Simulation summary

According to PET-OMAD-S (machine-learned potential), Ti2RuZn (space group P4/mmm) has a lowest optical phonon at the zone centre (negative if imaginary) of 142.1 cm⁻¹.

When AgGaSe2 (I-42d) is measured, the band gap is 1.8 eV (powder, optical band gap). At the HSE06 level, AgGaSe2 (space group P-4m2) shows a computed smallest direct gap of 0.943 eV.

According to vdW-DF-C09, MgCd2Se2Te (space group Imm2) (remark: doubtful: it includes the strain energy of another functional's geometry) has a formation energy of -0.66 eV per atom.

According to r2SCAN+SOC, tetragonal LuMnNO (space group P4/mmm) (remark: not the ground state) has a density of states within about 0.2 eV of the Fermi level of 0.107 states/eV per atom, a largest spin moment on one atom of 4.430 μB and a largest orbital moment on one atom, in size of 0.002 μB.

According to HSE06, monoclinic PbNbP₂O₈ (space group C2/m) (constrained to the BaNbP₂O₈ lattice) (remark: doubtful: a missing or small moment may come from starting with too little spin, or none) has a density of states within about 0.4 eV of the Fermi level of 0.176 states/eV per atom.

At the PBEsol level, rhombohedral Pb₂CdSnSe₄ (space group R3m) (+1.6% [0001] uniaxial strain) shows a lowest optical phonon at the zone centre (negative if imaginary) of 43.30 cm⁻¹.

Experimentally, Ni2Al3 (hexagonal, P-3m1) has a density of 4.76 g/cm³. According to r²SCAN, Ni2Al3 (space group I4/mmm) has a density of 5.283 g/cm³, a mean distance to the nearest neighbour of 2.455 Å, a lattice constant a of 2.956 Å, a lattice constant c of 14.27 Å and a mean distance from the Ni site to its 8 nearest neighbours of 2.490 Å.

At the PET-OMat-S (machine-learned potential) level, rhombohedral Tl₄PI (space group R3̄m) (constrained to the Cs₄PI lattice) shows a lowest optical phonon at the zone centre (negative if imaginary) of -82.67 cm⁻¹.

According to PBEsol, tetragonal CsRbSe (space group P4/nmm) has a volume of 41.0 Å³ per atom.

At the HSE06 level, tetragonal Cs₂RbTlCl₄ (space group I4/mmm) (+2% [001] uniaxial strain) (remark: without LO-TO splitting) shows a highest zone-center phonon frequency of 126 cm⁻¹.

At the PBEsol level, orthorhombic Mn₂Fe₂HfZrSi₄ (space group C222) (shear strain of +5.4% between the [010] and [001] directions) shows a lowest optical phonon at the zone centre (negative if imaginary) of 98.19 cm⁻¹.

According to HSE06, orthorhombic Pt₂IrZn (space group Cmmm) has a lowest optical phonon at the zone centre (negative if imaginary) of 62.82 cm⁻¹.

At the rVV10 level, monoclinic MgIn₂Cl₄ (space group C2/m) shows a volume of 26.4 Å³ per atom.

At the PBEsol level, triclinic OsSi₄As₄ (space group P1) (remark: without LO-TO splitting) shows a highest zone-center phonon frequency of 450 cm⁻¹.

According to rev-vdW-DF2, monoclinic LiTa₂NbO₈ (space group C2) (remark: doubtful: it includes the strain energy of another functional's geometry) has a formation energy of -2.89 eV per atom.

According to HSE06, Nb2BP (space group P63/mmc) has a lowest optical phonon at the zone centre (negative if imaginary) of 139.8 cm⁻¹.